First-principles data

Task: estimate the r2SCAN with HSE06 band edges result for S substituting for O (S$_{O}$) in MgSeO$_4$ (#62) (Wyck. 4c, x/a = 0.12, y/b = 0.25, z/c = 0.79) (remark: further charges may be stable).
Answer: zero-phonon transition energy for electron capture by the q = +1 defect 3.58 eV, reorganisation energy λ for electron capture by a centre of charge +1 1.41 eV, avg. phonon energy (e⁻ capture at q = +1) 56 meV, HR factor S, lower limit (e⁻ capture, charge state +1) 25.0, classical ΔE$_b$ for nonradiative electron capture at charge +1 0.83 eV and emission peak energy for radiative electron capture in charge state +1 2.17 eV

Q: What does DFT (r2SCAN) give for the (20-1) surface of K2Zn2Si8O19 (C2) (ending in O over Zn and O)?
A: The filled surface-state level above E$_v$ is 0.83 eV, the energy separation of unfilled surface states below the conduction-band bottom is 0.15 eV and the average surface stress (f$_{xx}$ + f$_{yy}$)/2 (positive in tension) is -0.2 N/m.

Task: estimate the hybrid DFT (HSE06) result for the (110) face of Cu$_2$AgPS$_4$ (#31) (AgS-terminated, with CuS beneath, from the bulk band edges).
Answer: valence band maximum below the vacuum level 5.65 eV

Q: What does r2SCAN+rVV10 give for the (10$\bar{1}$0) face of ZnTe (#181) (terminated by a half layer of Zn$_2$Te$_2$, with ZnTe beneath, from the bulk band edges)?
A: The electron affinity χ is 4.09 eV.
Experiment gives ZnTe (F-43m) an electron affinity of 3.5 eV (300 K).

Task: estimate the hybrid DFT (HSE06) result for F on S's site in Ag2SnSe2S (Cmc21).
Answer: trap level E$_t$ − E$_v$ (+/-) 0.42 eV and trap depth E$_c$ − E$_t$ (+/-) 0.39 eV

Task: estimate the DFT (r2SCAN) result for a neutral Gd vacancy in M-type GdTaO4 (C2/c) (Gd-rich).
Answer: ΔE$_f$ 15.01 eV

Q: What does RPA+ on HSE06's orbitals give for Mn diffusing interstitially in polar orthorhombic HfO$_2$ (charge state 0, unpaired electrons: 1) (remark: If the spin changes on the way, to 3 unpaired electrons, the barrier in r2SCAN could be as low as 1.61 eV; If the spin changes on the way, to 3 unpaired electrons, the barrier in HSE06 could be as low as 1.47 eV; this method missed its lab check)?
A: The E$_{mig}$ for diffusion along [0 0 1] is 2.48 eV.

Task: estimate the DFT (r2SCAN) result for a neutral Fe-site vacancy (V$_{Fe}$) in AlFeCo$_2$ (#225) (iron-rich environment) (remark: ends as Co on Fe's site beside a vacancy of Co).
Answer: unrelaxed formation energy E$_f$ 3.83 eV and net moment change -1.5 μB

Task: estimate the DFT (r2SCAN) result for the (11$\bar{2}$0) face of AlPO$_4$-31 (O-terminated, with AlPO beneath, from the bulk band edges).
Answer: valence band maximum below the vacuum level 8.67 eV

Q: What does r2SCAN with HSE06 band edges give for S vacancy in Y3ONS2 (C2/m) (site 4i at 0.22 0 0.15) (remark: further charges may be stable)?
A: The trap level E$_t$ − E$_v$ (2+/+) is 1.52 eV, the trap depth E$_c$ − E$_t$ (2+/+) is 1.72 eV, the trap level E$_t$ − E$_v$ (+/0) is 2.50 eV and the trap depth E$_c$ − E$_t$ (+/0) is 0.74 eV.

Task: estimate the r2SCAN with HSE06 band edges result for a native Ta interstitial (Ta$_{i}$) in VTa$_9$O$_{25}$ (#82) (remark: further charges may be stable).
Answer: no. of unpaired e⁻ (charge +5) 0.00 and no. of unpaired e⁻ (charge +4) 1

Task: estimate the r2SCAN with HSE06 band edges result for a Ti-site vacancy (V$_{Ti}$) in TiSi$_2$O$_6$ (#15) (remark: further charges may be stable).
Answer: spectral width of the emission at T = 300 K (h⁺ capture, initial q = -2) 0.85 eV

Q: What does hybrid DFT (HSE06) give for the (010) face of iridarsenite (IrAs$_2$) (As-terminated, with Ir beneath, from the bulk band edges)?
A: The valence band maximum below the vacuum level is 5.79 eV.

Task: estimate the DFT (r2SCAN) result for the (21-30) surface of 2H-CuAlO2 (P63/mmc) (ending in CuO2 over 2 Al, from the bulk band edges).
Answer: electron affinity χ 2.49 eV

Q: What does r2SCAN+rVV10 give for the (20$\bar{1}$) face of PdNb$_2$Se$_2$S$_4$ (#12) (S-terminated, with Se beneath)?
A: The E$_{cleav}$ is 24.8 meV/Å^2 and the average surface stress (f$_{xx}$ + f$_{yy}$)/2 (positive in tension) is 0.1 N/m.

Task: estimate the DFT (r2SCAN) result for a dilute Mg dopant in Rh$_3$Y$_7$ (#186) (remark: it replaces Y; with a chemical potential of -0.11 eV for the replaced atom).
Answer: enthalpy of solution from the pure element 0.06 eV

Task: estimate the DD-RSH-CAM result for H in an interstitial position (H$_{i}$) in H-LaBO$_3$ (#11).
Answer: trap level E$_t$ − E$_v$ (+/-) 4.74 eV and trap depth E$_c$ − E$_t$ (+/-) 3.38 eV

Q: What does DD-RSH-CAM give for Hf substituting for Li (Hf$_{Li}$) in ferroelectric NbLiO$_3$?
A: The spectral width of the emission at T = 300 K (h⁺ capture, initial q = +2) is 0.66 eV.

Task: estimate the hybrid DFT (HSE06) result for the (100) face of rock-salt MnTe (#225) (MnTe-terminated, with MnTe beneath, from the bulk band edges).
Answer: valence band maximum below the vacuum level 4.55 eV
In the lab, MnTe (P63mc) shows an ionisation energy of 5 eV (film, UPS work function plus XPS valence-band maximum).

Q: What does r2SCAN with HSE06 band edges give for La substituting for Ca (La$_{Ca}$) in V$_2$CaO$_6$ (#12)?
A: The spectral width of the emission at T = 300 K (h⁺ capture, initial q = 0) is 0.45 eV.

Task: estimate the DFT (r2SCAN) result for the Sc-Ga pair (Sc$_{Ga}$–Ga$_{i}$) in GaN (remark: Sc_Ga–Ga_i(+1) has rearranged away from the named sites; the host may rearrange around Sc_Ga–Ga_i(0)).
Answer: metastable trap level E$_t$ − E$_v$ (+/0) 2.52 eV

Task: estimate the r2SCAN+rVV10 result for the (110) face of GaHg$_2$CuTe$_4$ (#121) (terminated by a half layer of Hg$_2$Te$_2$, with CuGaTe$_2$ beneath).
Answer: average surface stress (f$_{xx}$ + f$_{yy}$)/2 (positive in tension) 0.2 N/m

Q: What does hybrid DFT (HSE06) give for the (011) face of LiNaCO$_3$ (#1) (Li-terminated, with Li$_2$O beneath, from the bulk band edges)?
A: The valence band maximum below the vacuum level is 6.75 eV.

Q: What does hybrid DFT (HSE06) give for a random alloy of ZnGe0.5Si0.5As2 (I-42d)?
A: The E$_c$(k) − E$_{VBM}$ at zone-boundary k = (0.5, 0.5, 0) is 1.59 eV and the conduction band edge near k = (0.07, 0, 1) relative to the VBM is 1.79 eV.

Task: estimate the r2SCAN+rVV10 with HSE06 band edges result for Fe substituting for Cu (Fe$_{Cu}$) in CuYBaTe$_2$Se (#63).
Answer: no. of unpaired e⁻ (charge +1) 4 and no. of unpaired e⁻ (charge 0) 3

Task: estimate the DFT (r2SCAN) result for an oxygen–silicon divacancy (V$_{O}$–V$_{Si}$) in zircon-type ZrSiO$_4$ (remark: the host may rearrange around v_O–v_Si(+1); v_O–v_Si can rearrange into a lower defect).
Answer: metastable trap level E$_t$ − E$_v$ (+/0) 1.72 eV

Q: What does r2SCAN+rVV10 with HSE06 band edges give for Se vacancy in Hg3Se2Cl2 (I213) (in the growth that favours it most) (remark: further charges may be stable)?
A: The formation energy (charge +2, Fermi level at VBM) is -1.98 eV, the formation energy (charge 0, Fermi level at VBM) is 1.05 eV, the formation energy (charge -1, Fermi level at VBM) is 3.64 eV and the formation energy (charge -2, Fermi level at VBM) is 6.06 eV.

Q: What does DFT (r2SCAN) give for the (111) face of Hg$_3$Zr (#221) (Hg3Zr-terminated, with Hg3Zr beneath)?
A: The vacuum work function is 4.12 eV.

Task: estimate the r2SCAN with HSE06 band edges result for F on O's site in Mo2O4(P2O7) (Pnma) (site 4c at 0.05 0.25 0.08).
Answer: no. of unpaired e⁻ (charge +1) 0.00 and no. of unpaired e⁻ (charge 0) 1

Q: What does RPA+ on HSE06's orbitals give for migration of the Al$_{Ca}$–V$_{Ca}$ pair in fluorite-type CaF$_2$ (charge state -1) (remark: this method missed its lab check)?
A: The migration barrier in all three dimensions is 1.66 eV.

Q: What does DFT (r2SCAN) give for the (110) face of Co$_4$LaB$_4$ (#86) (terminated by a half layer of La, with B beneath)?
A: The outward relaxation of surface La atoms relative to the slab center is -0.05 Å.

Q: What does r2SCAN with HSE06 band edges give for Li substituting for Mg (Li$_{Mg}$) in clinoenstatite (MgSiO$_3$) (#14) (Wyckoff position 4e at (0.24, 0.01, 0.46)) (remark: further charges may be stable)?
A: The trap level E$_t$ − E$_v$ (0/-) is 2.06 eV and the trap depth E$_c$ − E$_t$ (0/-) is 4.66 eV.